DFT results

ThO2 (thorium oxide) (Fm-3m, no. 225), N_O center, substitution level 1/16 by DFT-PBEsol -> ΔE_sub 5.77 eV
LaCuOSe (lanthanum copper oxyselenide) (P4/nmm, no. 129), As_Se center, substitution level 1/8 by DFT-PBE -> ΔE_sub 1.10 eV
tetragonal strontium titanium oxide by r²SCANh -> theoretical E_g 3.07 eV; vs measured: band gap = 3.22 eV (perovskite, single crystal, 8 K, photoluminescence)
Al5As2Sb3 (I-4m2, no. 119) by MACE-MPA-0 (machine-learned potential) -> heat of formation -0.26 eV per atom
Li4Mg3Hg (Im-3m) by DFT-r2SCAN -> volume 19.0 Å³/atom
Sb2Se2Te, neutral Sb_Se center in a sheet, 35-atom host supercell by DFT-PBEsol -> separation of the outermost nuclei along the surface normal 7.544 Å, mean radial shift ⟨Δr⟩ of the defect's first neighbours (negative if inward) -0.095 Å, largest host-atom relaxation distance 0.127 Å
Si3C2Ge (100) surface (Imm2, no. 44), slab thickness = 4.7 Å by DFT-PBE -> density of electronic states g(E) within roughly 0.2 eV on either side of the Fermi level 0.554 states/eV per atom
BN (P-6m2), sheet, 3 layers by r²SCAN+rVV10 -> E_vac − E_VBM 6.01 eV
Ag (elemental silver) by SCC-DFTB (tight binding) -> volume 19.3 Å³/atom; vs measured: volume = 17.06 Å³/atom (diffraction)
magnesium zinc silicide Mg2ZnSi2 (P2/c, no. 13), (001) facet, slab thickness = 13.3 Å by PBE+D4 (remark: doubtful: it includes the strain energy of another functional's geometry) -> E_surf 0.92 J/m^2
Ag3Sn (Pmmn) by PET-OMAD-S (machine-learned potential) -> heat of formation -0.05 eV per atom; vs measured: formation enthalpy = -18.76 kJ/mol (298.15 K, solid-state EMF at 327-427 K)
gallium aluminum antimonide GaAlSb2 (Cm, no. 8) by rev-vdW-DF2 (remark: doubtful: the cells may differ in a second way, such as a distortion that only some of them made, so their differences needn't come from the stated change) -> density of electronic states g(E) within roughly 0.4 eV on either side of the Fermi level 0.382 states/eV per atom